* Li2S [Pnma]: r2SCAN meta-GGA (remark: without LO-TO splitting) highest Γ-point phonon frequency 469 cm^-1 [experiment: Li2S (Fm-3m): highest zone-centre phonon = 373 cm⁻¹ (powder, Raman spectroscopy)]
* Ag2HfAs2O6 [C2/m, #12], mobile electrons: r²SCAN with spin–orbit coupling thermopower S with 1e+18 carriers/cm³ at 900 K -568 μV K⁻¹, thermopower S with 1e+19 carriers/cm³ at 900 K -371 μV K⁻¹, thermopower S with 1e+20 carriers/cm³ at 900 K -186 μV K⁻¹, thermopower S with 1e+21 carriers/cm³ at 900 K -67 μV K⁻¹
* Sr2(SeO4)F2 [C2/c], holes: r²SCAN with spin–orbit coupling thermopower S with 1e+18 carriers/cm³ at 600 K 727 μV K⁻¹, thermopower S with 1e+19 carriers/cm³ at 600 K 529 μV K⁻¹, thermopower S with 1e+20 carriers/cm³ at 600 K 331 μV K⁻¹, thermopower S with 1e+21 carriers/cm³ at 600 K 133 μV K⁻¹
* Y2Al3Si2 [C2/m, #12]: r2SCAN meta-GGA Drude plasma energy 4.3 eV, RMS Fermi speed 0.71 ×10⁶ m/s, density of states at the Fermi level for both spins 0.27 per eV per atom, total e–ph coupling constant 0.27, electron-phonon coupling parameter for transport 0.26, energy below which phonons contribute 50% of the transport coupling constant λtr 24 meV
* Li2Mg2Si4O11 [P-1, #2]: r2SCAN meta-GGA phonon cut-off frequency ν_max 1176 cm^-1, frequency of the uppermost LO branch as q → 0 1176 cm^-1, mean vibrational frequency 492 cm^-1, equivalent Debye temperature for the first phonon frequency moment 943 K, max. phononic bandgap width 114 cm^-1, vibrational energy at 0 K 91.4 meV/atom
* Cs2GeSe4 [C2/m]: r²SCAN+rVV10 rms vibrational amplitude of cesium along a single axis at T = 0 K 0.051 Å, rms vibrational amplitude of germanium along a single axis at T = 0 K 0.046 Å, rms vibrational amplitude of selenium along a single axis at T = 0 K 0.052 Å
* Ba2Mg2As2O [C2/m, #12]: r2SCAN meta-GGA average frequency weighted by the Ba partial VDOS 81 cm^-1, average frequency weighted by the Mg partial VDOS 279 cm^-1, average frequency weighted by the As partial VDOS 139 cm^-1, average frequency weighted by the O partial VDOS 299 cm^-1
* ZrSiSe [P4/nmm, #129]: r2SCAN meta-GGA ΔEf -1.21 eV atom⁻¹